Calculated properties

Al2PSb (space group R3m), 2 GPa by r²SCAN -> harmonic average of the effective mass of holes over crystal directions 0.246 m_e
zinc blende tantalum(III) nitride by GGA-PBEsol -> crystallographic density Dx 12.33 g cm⁻³, average nearest-neighbor distance 2.043 Å, unit cell dimension a 4.718 Å, smallest separation between any tantalum atom and another atom 2.043 Å; vs lab value: TaN (phase not stated): density = 13800 kg/m³
calcium magnesium antimonide CaMg2Sb2 (space group P-3m1), -1% uniaxial strain parallel to [11-20] by PET-OMAD-S+D3(BJ) (machine-learned potential) -> volume 26.2 Å³/atom; vs lab value: unstrained CaMg2Sb2 (P-3m1): volume = 28.51 Å³/atom (diffraction)
MnP-type iron monoarsenide (space group Pnma) by rSCAN -> net spin moment 0.00 Bohr magnetons per atom
RbNaH2O2 (space group Pm), -1% uniaxial strain parallel to [001] by SevenNet-0 (machine-learned potential) -> energy relative to the unstrained structure 0.152 meV/atom, uniaxial stress (tension positive) -0.286 GPa
Zr2SSe3, freestanding sheet by GGA-PBE -> calculated minimum direct band gap 0.947 eV
Os2InZn4Ga intermetallic (space group R-3m) by PET-MAD-S 1.6 (machine-learned potential) (remark: without LO-TO splitting) -> highest optical phonon frequency at Γ 211 cm-1
Ti2N2O (space group Cmc2_1), uniaxial [100] strain of -4.5%, laterally clamped by HSEsol -> calculated electronic band gap 3.28 eV
scandium cobalt indium nitride ScCo6InN2 (space group P4/mmm) by RPBE -> calculated electronic band gap 0.00 eV
V4CN3 (space group P3m1), 4.5 GPa by optB88-vdW -> calculated electronic band gap 0.00 eV
MoReSe4 (space group P-6m2), at 3 GPa by rev-vdW-DF2 -> (V − V0)/V0 -5.708 %
barium calcium zirconium oxide BaCaZr2O6 (space group P4/mmm) by LDA -> calculated electronic band gap 3.13 eV
NbPtNi (space group Imm2) by GGA-PBEsol -> crystallographic density Dx 13.55 g cm⁻³, average nearest-neighbor distance 2.672 Å, unit cell dimension a 2.764 Å, lattice parameter b 3.750 Å, c-axis lattice parameter 8.196 Å, mean distance d_avg of the 12 nearest atoms from the Nb site 2.718 Å
indium gallium phosphide In2Ga5P7 (space group R3m) by GGA-PBE -> unit cell dimension a 3.982 Å, c-axis lattice parameter 68.53 Å, crystallographic density Dx 4.208 g cm⁻³, average nearest-neighbor distance 2.404 Å, shortest bond length from Ga to its first coordination sphere 2.373 Å, longest Ga bond length in the first coordination shell 2.423 Å
Na4BaS2Cl2 (space group P4/mmm) by GGA-PBEsol -> single-crystal elastic constant C13 15.20 GPa, single-crystal elastic constant C33 36.28 GPa, single-crystal elastic constant C44 4.24 GPa, Poisson's ratio (Hill) 0.352, longitudinal acoustic velocity (polycrystalline average) 3.775 km/s, transverse sound velocity vt of the polycrystalline aggregate 1.804 km/s
Zr2WMoS8 (space group P3m1), +1.5% uniaxial strain along [1-100] by PBE+D3(BJ) (remark: doubtful) -> mean density of states in a window of roughly ±0.4 eV centred on EF 0.157 states/eV per atom
Sc3C2I (space group P-3m1) by r²SCAN -> volume 17.1 Å³/atom
ZrCoBi intermetallic (space group F-43m) by TASK -> CBM effective mass 1.26 m_e
TaWMoS6, sheet, +2.4% biaxial strain in its plane by r²SCAN (remark: without LO-TO splitting) -> highest optical phonon frequency at Γ 403 cm-1
barium manganese vanadium oxide Ba2MnVO6 (space group P4/mmm) by AM05+U -> net spin moment 0.40 Bohr magnetons per atom
AgGaO2 (silver gallate) (space group P3m1) by r2SCAN+D4 -> formation energy -1.11 eV/atom
NiAs-type chromium(II) telluride, uniaxial [11-20] strain of +2%, laterally clamped by HSE06 -> maximum atom-resolved spin moment 3.938 μ_B; vs lab value: unstrained CrTe (NiAs type, P63/mmc): ordered moment = 2.45 μB (for Cr)
Ga8SnGeO16 (space group P-1) by PBEsol+D3 -> calculated minimum direct band gap 2.166 eV
GaAlSb2 (space group R3m) by HSE06@PBE -> calculated electronic band gap 0.62 eV
tungsten tin sulfide WSnS4 (space group P-6m2) by optB88-vdW (remark: doubtful: it includes the strain energy of another functional's geometry) -> formation energy -0.46 eV/atom
SnSi5C6 (space group Cm) by r²SCAN -> harmonic average of the effective mass of holes over crystal directions 0.734 m_e
magnesium cadmium sulfide MgCdS2 (space group R-3m), +1.5% isotropic strain within the (0001) plane by TASK -> harmonic average of the effective mass of holes over crystal directions 0.736 m_e
BiSbSTe2 (space group Pm), (001) biaxial strain, ε∥ = +2.25%, ε⊥ = 0 by GGA-PBE -> calculated electronic band gap 0.19 eV
titanium niobium nickel silicide Ti2NbNiSi8 (space group Pmm2) by GGA-PBE -> crystallographic density Dx 4.601 g cm⁻³, average nearest-neighbor distance 2.481 Å, unit cell dimension a 3.552 Å, lattice parameter b 3.596 Å, c-axis lattice parameter 13.34 Å, mean distance d_avg of the 10 nearest atoms from the Ni site 2.569 Å
Ba2SiN2Cl2 (space group C2/m) by SevenNet-0 (machine-learned potential) -> lowest optical phonon frequency at Γ (imaginary shown as negative) 51.16 cm-1
HgCdSeTe (space group R3m), at the lattice parameters of HgZnSeTe by HSE06 -> calculated electronic band gap 0.56 eV
cobalt germanide Co7Ge4 (space group P-6m2), +1.5% isotropic strain within the (0001) plane by SevenNet-0 (machine-learned potential) -> volume 12.6 Å³/atom